Simulation summary

crystal; symmetry; system; method; V/N [Å^3/atom]; observed
InGa2AlAs4; Pmm2; -; MACE-MPA-0 (machine-learned potential); 25; -
In5P2As2Sb; Cm, no. 8; uniaxial strain ∥ [100]: +1.6%; HISS+SOC; 28; -
Ca2Al2Se5; P-3m1; -; HSE06+D3; 26; -
AgInSO5; C2/c, no. 15; -; r2SCAN-L; 13; -
ZnTe; P63/mmc; -; PET-OMat-S (machine-learned potential); 24; ZnTe (F-43m): volume 28.22 Å³/atom (diffraction)
beta-MoB; Cmcm; -; LDA; 10; MoB (I41/amd): volume 10.23 Å³/atom (diffraction)
ZnAlPS; R3m; +1% biaxial strain in the (10-10) plane; PBEsol; 20; -
NbSi; P213; -; rSCAN; 16; -
YNi4Sn; Cmmm, no. 65; -; r2SCAN+rVV10; 15; -
NiCuAl2; P-6m2, no. 187; -; SOGGA11; 14; -
TiVB4; P6/mmm, no. 191; periodic 1/1 multilayer; optB88-vdW; 8; -
CdBe6S7; R3m, no. 160; -; r2SCAN+rVV10; 16; -
PtCu2Sn2; P-6m2; -; rVV10; 20; -
Ba2LuPO6; Fm-3m, no. 225; biaxially strained by +1.6% in the (001) plane; PET-MAD-S 1.6 (machine-learned potential); 13; -
Sc2Cu3RhSi4; C222; -; PET-OMat-S (machine-learned potential); 15; -
RbCd2BO3BrCl; R3, no. 146; -; SevenNet-l3i5 (machine-learned potential); 28; -
HfPb; Cmcm, no. 63; -; LDA; 23; -
ZnZrBi; P4/nmm, no. 129; -; HSE06; 23; -
HfTiVN3; P3m1, no. 156; biaxially strained by -1.6% in the (0001) plane; HSE06; 10; -
RbCsO; F-43m; -; vdW-DF-cx; 27; -
Ag2InGaSSe3; P1, no. 1; -; PBEsol; 25; -
B2PAs; P-4m2, no. 115; under 4 GPa pressure; GFN1-xTB (tight binding); 12; -
KHF2; R-3m, no. 166; -; vdW-DF2; 17; KHF2 (I4/mcm): volume 13.68 Å³/atom (diffraction)
RbLaHgBr6; P312, no. 149; under 1 GPa pressure; HSEsol; 36; -